Computed values

Crystal & Symmetry & System & Functional & Remark & Result & observed \\
\hline
orthorhombic ZnHg$_2$Pd & Pmm2 & +1.5% (001) biaxial strain & optB88-vdW & - & calculated band gap 0.00 eV & - \\
AlTaO4 & P-4m2 & at 2.5 GPa & MACE-MPA-0 (machine-learned potential) & - & volume 10.0 Å³ per atom & AlTaO4 (C2/m) at ambient pressure: volume 11.73 Å³/atom (diffraction) \\
hexagonal HfB$_2$ (hafnium diboride) & P6/mmm & using the AlB$_2$ cell parameters & DFT (PBE) & - & N(E) within ~0.2 eV of E$_F$ 0.088 states/eV per atom & - \\
Cs2CuAlI6 & Fm-3m & - & DFT-LDA & doubtful & N(E) within ~0.2 eV of E$_F$ 0.151 states/eV per atom & - \\